Calculated properties

We ran HSE06 on a configurationally random alloy of GexPb1−xSe (x = 0.938) (Pnma, #62) and found that its calculated band gap is 1.40 eV.

When a random alloy of Ba0.75Sr0.25MoO4 (I41/a) is calculated with HSE06, the calculated band gap is 5.49 eV.

We ran r²SCAN on MgZn3O4 (Pmn21) and found that its calculated band gap is 1.95 eV. Experimentally, Mg0.25Zn0.75O (alloy, wurtzite, P63mc) has a band gap of 3.8 eV (film, 300 K, optical absorption).

When a configurationally random alloy of NixZn1−xO (x = 0.875) (Fm-3m, #225) is calculated with HSE06, the calculated band gap is 4.09 eV.

We ran r²SCAN on YbCu4Cd (F-43m) and found that its calculated band gap is 0.00 eV.

We ran HSE06 on a configurationally random alloy of PbxFe1−xS (x = 0.75) (Fm-3m, #225) (remark: The cell didn't keep the structure that is given, since its atoms lie 0.40 Å (rms) from their sites and it was strained by 4%, so its values are those of a distorted form) and found that its calculated band gap is 1.11 eV.

We ran HSE06 on a configurationally random alloy of CdGexSi1−xP2 (x = 0.75) (I-42d, #122) and found that its calculated band gap is 1.91 eV.

We ran HSE06 on a configurationally random alloy of LuNixCr1−xO3 (x = 0.75) (P2_1/c, #14) and found that its calculated band gap is 1.06 eV.

We ran r2SCAN+rVV10 on SrRh (R-3m, #166) and found that its calculated band gap is 0.00 eV.

We ran HSE06 on a configurationally random alloy of Cu2Cd0.2Zn0.8GeTe4 (I-42m, #121) and found that its calculated band gap is 0.44 eV.

We ran HSE06 on a random alloy of Sr2V0.75Sn0.25O4 (I4/mmm) and found that its calculated band gap is 2.59 eV.

When a configurationally random alloy of GeSeS (I-42d, #122) is calculated with HSE06, the calculated band gap is 2.74 eV.

When a configurationally random alloy of CuxAg1−xInTe2 (x = 0.1) (I-42d, #122) is calculated with HSE06, the calculated band gap is 0.99 eV.

When Bi3InSn2Se8 (C2/m) is calculated with r2SCAN+rVV10, the calculated band gap is 0.47 eV.

When a configurationally random alloy of Sr4Ir0.5Pd0.5O6 (R-3c, #167) is calculated with HSE06, the calculated band gap is 1.52 eV.

When La2CoPtO6 (P21/c) is calculated with r2SCAN+U, the calculated band gap is 2.24 eV.

We ran HSE06 on a random alloy of LaV0.25Y0.75O3 (P21/c) and found that its calculated band gap is 3.09 eV.

When a random alloy of Pb0.489Mg0.511Se (Fm-3m) is calculated with HSE06, the calculated band gap is 1.86 eV.

We ran HSE06 on a configurationally random alloy of SnxPt1−xO2 (x = 0.25) (P4_2/mnm, #136) (remark: The cell didn't keep the structure that is given, since the atoms of one kind of site moved 0.23 Å together, so its values are those of a distorted form) and found that its calculated band gap is 2.03 eV.

We ran HSE06 on a configurationally random alloy of MgxZn1−xV2O6 (x = 0.143) (C2/m, #12) and found that its calculated band gap is 3.86 eV.

We ran r²SCAN on Ta3NbC4 (Cmmm, #65) and found that its calculated band gap is 0.00 eV.

When a configurationally random alloy of Cu2HgSiSe3.583S0.417 (Pmn2_1, #31) is calculated with HSE06, the calculated band gap is 1.11 eV.

When LiV2O4 (R-3m, #166) is calculated with r2SCAN+U, the calculated band gap is 0.00 eV.

When Sc4GeS3 (I4/mmm, #139) is calculated with r²SCAN, the calculated band gap is 0.00 eV.